NbIrZn [P-6m2] by HISS -> average volume per atom 15.0 Å3/atom
Ga7PAs4Sb2 [R3m] by PET-MAD-S 1.6 (machine-learned potential) -> average volume per atom 24.1 Å3/atom
CuHf3N4 [Pm-3m] by BEEF-vdW -> average volume per atom 11.4 Å3/atom
VPd3 [Pm-3m], +0.75% uniaxial strain along [111] by HSE06 (remark: not the ground state; doubtful) -> average volume per atom 15.0 Å3/atom [measured: unstrained VPd3 (I4/mmm): volume 14.34 Å³/atom (diffraction)]
Rb2HSeI [P2_1/m] by PBEsol -> average volume per atom 36.1 Å3/atom
Ca3S2Te [P-3m1] by PBEsol -> average volume per atom 25.0 Å3/atom
Ge3S5Se [Cm] by r²SCAN+D3(BJ) -> average volume per atom 20.3 Å3/atom
LaPd2Au4 [I4/mmm] by PET-MAD-S 1.6 (machine-learned potential) -> average volume per atom 19.2 Å3/atom
InTe [P-3m1] by HSE06+D3 -> average volume per atom 36.2 Å3/atom [measured: InTe (Fm-3m): volume 29.22 Å³/atom (diffraction)]
Hf6PtAl2 [P-62m] by PET-OMAD-S (machine-learned potential) -> average volume per atom 19.7 Å3/atom
W2Se3Te [P3m1], (0001) plane strained biaxially by -1.5% by rVV10 -> average volume per atom 22.1 Å3/atom
AuAg [P-6m2] by LDA -> average volume per atom 16.5 Å3/atom
VCrNi8 [P4/m] by SevenNet-0 (machine-learned potential) -> average volume per atom 10.9 Å3/atom
MgZn6O7 [R3m] by r²SCAN -> average volume per atom 11.8 Å3/atom
W2Co [Cmmm] by r²SCAN -> average volume per atom 14.0 Å3/atom
A15 Nb3Ga by HISS -> average volume per atom 17.0 Å3/atom [measured: volume 17.21 Å³/atom (diffraction)]